We ran PBEsol on a (111) film of LiZn (about 14 Å thick, with Cd for the outermost Zn) and found that its work function Φ is 3.94 eV.
Experiment gives Ag (Fm-3m) a work function of 4.7 eV (mean of literature values). We ran PBE+D3(BJ) on the (0001) 4H hexagonal silver surface (4.7 Å film) (remark: doubtful: the k-mesh, or the interpolation on it, may be too coarse) and found that its work function Φ is 4.55 eV.
When the (10-10) InN2Sc surface (R-3m) (4.7 Å film) is calculated with LDA, the work function Φ is 3.70 eV.
When the (11-20) Li2Pt surface (P6/mmm) (8.3 Å film) is calculated with r²SCAN, the work function Φ is 3.38 eV.
When the (010) surface of CoNiGeSi (P21/m) (6.5 Å film) is calculated with RPBE, the work function Φ is 4.28 eV.
When the (010) GePdPtSi surface (Pmc21) (12.2 Å film) is calculated with r²SCAN+SOC, the work function Φ is 4.28 eV.
We ran LDA on the (100) MgO5Zn4 surface (C2/m) (8.7 Å film) and found that its work function Φ is 5.05 eV.
We ran HSE06 on the (010) RuY3 surface (Pnma) (9.1 Å film) and found that its work function Φ is 2.65 eV.
When the (001) Mo2W surface (Fmmm) (13.3 Å film) is calculated with PBE, the work function Φ is 4.54 eV.
When a Ta substitutional on W (Ta_W) in a sheet of MoS3TeW (16.7% Ta) is calculated with PBEsol (remark: doubtful), the work function Φ is 5.88 eV.
We ran PBE on the (010) HfN2Zr surface (C2/m) (8.1 Å film) and found that its work function Φ is 3.35 eV.
When a (100) film of Pt2GeSi (about 7 Å thick (on the ordered crystal's own axes)) is calculated with PBE, the work function Φ is 4.82 eV.
When the (100) Ge2HfPt surface (Pmn21) (7.6 Å film) is calculated with PBE, the work function Φ is 4.34 eV.
When the (110) surface of ZrAlC2 (P4/mmm) (11.4 Å film) is calculated with PBEsol, the work function Φ is 4.14 eV.
When the (100) Cu2Ge2La surface (I4/mmm) (8.5 Å film) is calculated with PBEsol, the work function Φ is 3.99 eV.
When the (110) surface of TiVN2 (P4/mmm) (10.3 Å film) is calculated with PBEsol, the work function Φ is 3.46 eV.
We ran PBE on a (100) film of InPd2Sb (about 8 Å thick (on the ordered crystal's own axes), with Sn for the outermost In) and found that its work function Φ is 4.37 eV.
We ran PBE+D3(BJ) on a sheet of FeNbSe4 (Cm) (2 layers) (remark: doubtful) and found that its work function Φ is 4.75 eV.
We ran PBEsol on the (11-20) FeLiN surface (P63mc) (7.3 Å film) (remark: doubtful) and found that its work function Φ is 3.46 eV.
When the (001) As2BaNi2 surface (C2/m) (7.8 Å film) is calculated with PBE, the work function Φ is 4.04 eV.
In experiments on In (tetragonal, I4/mmm), the work function is 4.12 eV. We ran revPBE+D3(BJ) on the (10-10) indium surface (P63/mmc) (5.8 Å film) and found that its work function Φ is 3.90 eV.
Measurements on V2O3 (R-3c) find a work function of 4.9 eV (average for clean surface). When the (0001) corundum-type vanadium sesquioxide surface (R-3c) (9.6 Å film) is calculated with PBE, the work function Φ is 3.27 eV.
When the (010) Pt3Se4Te2 surface (C2/m) (3.9 Å film) is calculated with LDA, the work function Φ is 5.48 eV.
We ran r²SCAN on the (010) surface of Ti2CSi (Pmc21) (9.4 Å film) and found that its work function Φ is 4.31 eV.
We ran r²SCAN on the (100) As2CaPd2 surface (I4/mmm) (6.4 Å film) (remark: doubtful) and found that its work function Φ is 4.00 eV.
When a (0001) film of Ag3Au (about 7 Å thick) is calculated with revPBE, the work function Φ is 4.50 eV.
When the (101) dimanganese boride surface (I4/mcm) (6.4 Å film) is calculated with PBE (remark: doubtful), the work function Φ is 4.51 eV.
In the lab, TaS2 (P63/mmc) shows a work function of 5.6 eV. We ran r²SCAN on a sheet of 2H-tantalum disulfide (2 layers) and found that its work function Φ is 6.08 eV.
In experiments on Ta0.8Zr0.2C (alloy), the work function is 4.01 eV (polycrystal, 1800 K, effective work function for A = 120 A/cm2/K2, vacuum hot-pressed, thermionic emission). We ran r²SCAN on the (100) surface of ZrTa4C5 (C2/m) (9.1 Å film) and found that its work function Φ is 4.48 eV.
We ran PBEsol on the (110) surface of B2 IrAl (Pm-3m) (8.5 Å film) and found that its work function Φ is 5.16 eV.
We ran PBEsol on the (010) surface of BaPb (Cmcm) (19.4 Å film) and found that its work function Φ is 2.12 eV.
We ran PBEsol on a Sn substitutional on Al (Sn_Al) in a sheet of aluminum monosulfide (1 in 18) (remark: doubtful) and found that its work function Φ is 4.28 eV.